Computed values

When AlGa₃P₃As [Amm2] (-2.4% uniaxial strain parallel to [100]) is calculated with PET-OMAD-S+D3(BJ) (machine-learned potential), the atomic volume is 20.0 Å^3/atom. When SnSb [P6/mmm] (pressure: 1.5 GPa) is calculated with PET-OMat-S (machine-learned potential), the atomic volume is 28.2 Å^3/atom. When SnSb (Fm-3m) at ambient pressure is measured, the volume is 28.79 Å³/atom (diffraction). When ZrSb2 [Fddd] is calculated with WC, the average DOS within approximately ±0.2 eV of the Fermi level is 0.672 states/eV per atom. We ran HSE03 on TeSe₂ [P4₃2₁2] (+2% (110) biaxial strain) (remark: doubtful: the step to a band edge, which was taken from another method's bands, may not hold here) and found that its calculated band gap Eg is 1.05 eV. We ran DFT-PBEsol on ZrHf₂GeO₈ [Amm2] and found that its electron effective mass is 0.73 m₀. When SnSiO4 [Pc] (+1% uniaxial strain along [010]) is calculated with PET-MAD-S 1.6 (machine-learned potential), the elastic strain energy is 0.115 meV per atom and the longitudinal stress in uniaxial tension (+) or compression (−) is 0.192 GPa. When Hf₃CN₂ [P2/m] (+3% (100) biaxial strain) is calculated with PET-OMAD-S (machine-learned potential), the elastic strain energy is 30.44 meV per atom and the ⟨σ∥⟩ (tension positive) is 13.43 GPa. We ran MACE-MPA-0 (machine-learned potential) on In2NAs [P3m1] (+0.5% biaxial strain in the (0001) plane) and found that its elastic strain energy is 0.409 meV per atom and its ⟨σ∥⟩ (tension positive) is 0.599 GPa. We ran PBE+D3(BJ) on Pt₃ZrSe₈ [C2/m] (-1.5% uniaxial strain parallel to [001]) and found that its atomic volume is 21.3 Å^3/atom. We ran DFT-r2SCAN on Ti4Si3Ge [P2/m] and found that its average DOS within approximately ±0.2 eV of the Fermi level is 0.500 states/eV per atom. We ran r2SCAN+D3(BJ) on TiCl₄ [P2/c] (at the lattice parameters of HfCl₄) and found that its calculated band gap Eg is 2.69 eV. When InS [Pnma] is calculated with PET-OMAD-S (machine-learned potential), the relative energy vs. the Pnnm polymorph is 93.78 meV per atom.